Computed values

compound; space group; system; expt.; method; remark; highest optical phonon frequency at Γ [cm^-1]
monoclinic Ti2SiGe; C2/m, No. 12; under biaxial strain of +2% in the (001) plane; -; PET-MAD-S 1.6 (machine-learned potential); without LO-TO splitting; 330
cubic CsRbHfI6; F-43m, No. 216; -; -; MACE-MPA-0 (machine-learned potential); without LO-TO splitting; 143
HfSeO; -; sheet, +0.5% biaxial strain in its plane; -; DFT-PBE; without LO-TO splitting; 444
orthorhombic Ti2N2O; Cmc2_1, No. 36; -; -; SevenNet-0+D3(BJ) (machine-learned potential); without LO-TO splitting; 739
Ge3Si; P-6m2; -2% uniaxial strain along [0001]; -; DFT-PBE; without LO-TO splitting; 453
cubic Si3C5; P-43m, No. 215; -; -; PBE+D3; without LO-TO splitting; 898
rhombohedral InGa3AlP5; R3m, No. 160; -; -; DFT-PBEsol; without LO-TO splitting; 450
Cu3Au-type TaIr3; -; -; -; DFT-PBEsol; without LO-TO splitting; 179
Sr2ZrTiO6; P4/mmm; at 5 GPa; -; PET-OMat-S (machine-learned potential); without LO-TO splitting; 833
trigonal bismuth trioxide (Bi2O3); P-3m1, No. 164; at 4.5 GPa; -; DFT-PBE; without LO-TO splitting; 419
monoclinic AsP4TaO10; Pc, No. 7; -; -; MACE-MPA-0 (machine-learned potential); without LO-TO splitting; 974
tin(II) selenide (SnSe); -; free-standing 2D crystal, biaxially strained in plane by +0.75%; -; MACE-MPA-0 (machine-learned potential); without LO-TO splitting; 185
wurtzite AlAs; P63mc; -; AlAs (zinc blende, F-43m): highest zone-centre phonon = 363 cm⁻¹ (Raman); DFT-PBE; without LO-TO splitting; 349
trigonal NaLiS2; P3m1, No. 156; -; -; DFT-PBEsol; without LO-TO splitting; 457
hexagonal WMoS2Se2; P-6m2, No. 187; under biaxial strain of +1.5% in the (0001) plane; -; PET-OMAD-S+D3(BJ) (machine-learned potential); without LO-TO splitting; 442
Sr2MgReS6; Fm-3m; -; -; MACE-MPA-0 (machine-learned potential); without LO-TO splitting; 418
orthorhombic Ca3SiSe; Imma, No. 74; -; -; DFT-PBEsol; without LO-TO splitting; 286
HfN; P63/mmc; +1.2% uniaxial strain along [0001]; -; DFT-PBEsol; without LO-TO splitting; 646
gallium monosulfide (GaS); -; free-standing 2D crystal, biaxially strained in plane by +1.2%; -; r2SCAN+SOC; without LO-TO splitting; 355
orthorhombic MgCuF4; Cmmm, No. 65; -; -; PET-OMat-S (machine-learned potential); without LO-TO splitting; 501
tetragonal Na3NbO8; I-42m, No. 121; -; -; MACE-MPA-0 (machine-learned potential); without LO-TO splitting; 854
trigonal ScInAl2N4; P3m1, No. 156; under biaxial strain of -1% in the (10-10) plane; -; DFT-PBEsol; without LO-TO splitting; 761
orthorhombic Ni4AuCuSn2; Amm2, No. 38; -; -; SevenNet-l3i5 (machine-learned potential); without LO-TO splitting; 220
trigonal Sn3S2Te; P-3m1, No. 164; fixed Pb3S2Te cell; -; DFT-r2SCAN; without LO-TO splitting; 199